DFT results

[PBE+D3] rhombohedral antimony telluride (R-3m), at 4 GPa: calculated E_gap = 0.00 eV; vs lab value: Sb2Te3 (R-3m) at ambient pressure: band gap 0.3 eV (300 K)
[r²SCAN] Si2GeSn (P3m1), +2% biaxial strain in the (0001) plane: calculated E_gap = 0.00 eV
[GGA-PBEsol] trigonal NiCoAsI (P3m1), on the lattice of CoNiPI: calculated E_gap = 0.00 eV
[GW (G0W0 from PBE)] sphalerite-type cadmium telluride, +1% biaxial strain in the (110) plane: calculated E_gap = 1.35 eV; vs lab value: unstrained CdTe (F-43m): band gap 1.5 eV (bulk)
[r²SCAN] rock-salt SnSe (Fm-3m), +1.6% biaxial strain in the (001) plane: calculated E_gap = 0.00 eV; vs lab value: unstrained SnSe (phase not stated): band gap 0.9 eV (indirect, bulk)
[LDA] trigonal calcium hafnium sulfide (P3m1), on the lattice of SrHfS3: calculated E_gap = 1.01 eV
[HSEsol] tetragonal cadmium oxide (P4/nmm): calculated E_gap = 0.00 eV; vs lab value: CdO (Fm-3m): optical gap 2.1 eV (mostly optical data, may exceed electronic gap)
[GW (G0W0 from PBE)] YAlN2 (R-3m): calculated E_gap = 1.53 eV
[HSE] ZrTiO4 (Cmmm), +1.6% biaxial strain in the (100) plane: calculated E_gap = 3.50 eV; vs lab value: unstrained ZrTiO4 (alloy, Pbcn): band gap 3.65 eV (diffuse reflectance at room temperature)
[GGA-PBEsol] cubic strontium zirconate (Pm-3m), on the lattice of SrRuO3: calculated E_gap = 3.53 eV
[GGA-PBEsol] tetragonal zirconium molybdenum nitride (Zr2MoN3) (I4/mmm): calculated E_gap = 0.00 eV
[vdW-DF2] rhombohedral NbVCSi (R3m): calculated E_gap = 0.00 eV